First-principles data

* rhombohedral Mg5ZnO6 in R32, -1% (0001) biaxial strain: DFT-r2SCAN isotropic average of the lattice thermal conductivity tensor at 300 K 27.34 W/mK, κL (⊥ c, 300 K) 20.40 W/mK, lattice contribution to the c-axis thermal conductivity at 300 K 41.21 W/mK, direction-averaged lattice contribution to the thermal conductivity at 300 K with every element isotopically pure 28.29 W/mK
* 4H-ZnS in P63mc, +1.6% uniaxial strain along [0001]: DFT-r2SCAN isotropic average of the lattice thermal conductivity tensor at 300 K 28.49 W/mK, κL (⊥ c, 300 K) 29.29 W/mK, lattice contribution to the c-axis thermal conductivity at 300 K 26.91 W/mK, direction-averaged lattice contribution to the thermal conductivity at 300 K with every element isotopically pure 30.82 W/mK; vs lab value: unstrained ZnS (F-43m): thermal conductivity = 27 W/(m K) (m-ZnS grade); unstrained ZnS (phase not stated): thermal conductivity = 27 W/(m K) (grade ZnS(m)); unstrained ZnS (wurtzite, P63mc): thermal conductivity = 27 W/(m K) (in the basal plane)
* α-anhydrous beryllium sulfate, at 1.5 gigapascals: PET-MAD-S 1.6 (machine-learned potential) isotropic average of the lattice thermal conductivity tensor at 300 K 19.23 W/mK, κL (⊥ c, 300 K) 19.79 W/mK, lattice contribution to the c-axis thermal conductivity at 300 K 18.10 W/mK, direction-averaged lattice contribution to the thermal conductivity at 300 K with every element isotopically pure 19.28 W/mK
* cubic AlN (aluminium nitride) in F-43m, at 1.5 gigapascals: PET-MAD-S 1.6 (machine-learned potential) isotropic average of the lattice thermal conductivity tensor at 300 K 307.0 W/mK, direction-averaged lattice contribution to the thermal conductivity at 300 K with every element isotopically pure 307.5 W/mK; vs lab value: AlN (P63mc) at ambient pressure: thermal conductivity = 285 W/(m K) (295 K)
* tetragonal BaCu2O2 in I41/amd, at 3 gigapascals: PET-MAD-S 1.6 (machine-learned potential) isotropic average of the lattice thermal conductivity tensor at 300 K 2.443 W/mK, κL (⊥ c, 300 K) 2.733 W/mK, lattice contribution to the c-axis thermal conductivity at 300 K 1.863 W/mK, direction-averaged lattice contribution to the thermal conductivity at 300 K with every element isotopically pure 2.451 W/mK
* orthorhombic BaZnO2 (barium zinc oxide) in Cmcm, +3% (010) biaxial strain: PET-OMAD-S (machine-learned potential) isotropic average of the lattice thermal conductivity tensor at 300 K 2.780 W/mK, direction-averaged lattice contribution to the thermal conductivity at 300 K with every element isotopically pure 2.792 W/mK
* α-elemental tin in Fd-3m, +3% (001) biaxial strain: DFT-r2SCAN isotropic average of the lattice thermal conductivity tensor at 300 K 20.63 W/mK, κL (⊥ c, 300 K) 21.63 W/mK, lattice contribution to the c-axis thermal conductivity at 300 K 18.61 W/mK, direction-averaged lattice contribution to the thermal conductivity at 300 K with every element isotopically pure 21.71 W/mK; vs lab value: unstrained Sn (I41/amd): thermal conductivity = 67 W/(m K) (273 K), thermal conductivity = 74 W/(m K) (in the basal plane, 300 K), thermal conductivity = 0.516 W/(cm K) (along c, 298.2 K)
* r-BN in R3m: r2SCAN+rVV10 (remark: doubtful: two programs disagree under rev-vdW-DF2) isotropic average of the lattice thermal conductivity tensor at 300 K 224.6 W/mK, κL (⊥ c, 300 K) 331.6 W/mK, lattice contribution to the c-axis thermal conductivity at 300 K 10.38 W/mK, direction-averaged lattice contribution to the thermal conductivity at 300 K with every element isotopically pure 286.1 W/mK; vs lab value: BN (P63/mmc): thermal conductivity = 420 W/(m K) (in the basal plane, 295 K, time-domain thermoreflectance), thermal conductivity = 3.3 W/(m K) (along c, 295 K, thermoreflectance); BN (cubic, F-43m): thermal conductivity = 6 W/(cm K), or 600 W/(m K) (300 K)
* orthorhombic Mg3ZnO4 in Imm2, at 8 gigapascals: DFT-r2SCAN isotropic average of the lattice thermal conductivity tensor at 300 K 34.49 W/mK, direction-averaged lattice contribution to the thermal conductivity at 300 K with every element isotopically pure 36.07 W/mK
* orthorhombic InGa2P3 in Cmc21: PET-MAD-S 1.6 (machine-learned potential) isotropic average of the lattice thermal conductivity tensor at 300 K 45.96 W/mK, direction-averaged lattice contribution to the thermal conductivity at 300 K with every element isotopically pure 47.28 W/mK
* CuAu-I GaAlAs2, at 2 gigapascals: PET-OMat-S (machine-learned potential) isotropic average of the lattice thermal conductivity tensor at 300 K 36.39 W/mK, κL (⊥ c, 300 K) 37.19 W/mK, lattice contribution to the c-axis thermal conductivity at 300 K 34.79 W/mK, direction-averaged lattice contribution to the thermal conductivity at 300 K with every element isotopically pure 36.91 W/mK; vs lab value: Al0.5Ga0.5As (alloy, F-43m) at ambient pressure: thermal conductivity = 11 W/(m K) (alloy)
* Sc2GaCu3O6 in C2/m: DFT-r2SCAN isotropic average of the lattice thermal conductivity tensor at 300 K 16.91 W/mK, direction-averaged lattice contribution to the thermal conductivity at 300 K with every element isotopically pure 17.10 W/mK
* ScCu3Ga2O6 in P-3m1: DFT-r2SCAN (remark: doubtful) isotropic average of the lattice thermal conductivity tensor at 300 K 16.41 W/mK, κL (⊥ c, 300 K) 13.17 W/mK, direction-averaged lattice contribution to the thermal conductivity at 300 K with every element isotopically pure 16.66 W/mK
* β-tellurium(VI) oxide, at 4 gigapascals: PET-OMat-S+D3(BJ) (machine-learned potential) isotropic average of the lattice thermal conductivity tensor at 300 K 54.95 W/mK, κL (⊥ c, 300 K) 47.54 W/mK, lattice contribution to the c-axis thermal conductivity at 300 K 69.78 W/mK, direction-averaged lattice contribution to the thermal conductivity at 300 K with every element isotopically pure 57.05 W/mK
* rock-salt CaSe in Fm-3m: DFT-PBEsol isotropic average of the lattice thermal conductivity tensor at 300 K 15.18 W/mK, direction-averaged lattice contribution to the thermal conductivity at 300 K with every element isotopically pure 16.54 W/mK
* delta-lithium aluminium oxide: PET-OMat-S (machine-learned potential) isotropic average of the lattice thermal conductivity tensor at 300 K 19.18 W/mK, κL (⊥ c, 300 K) 19.72 W/mK, lattice contribution to the c-axis thermal conductivity at 300 K 18.12 W/mK, direction-averaged lattice contribution to the thermal conductivity at 300 K with every element isotopically pure 19.32 W/mK; vs lab value: LiAlO2 (P41212): thermal conductivity = 13.5 W/(m K) (300 K, experimental value quoted from Ortiz et al.)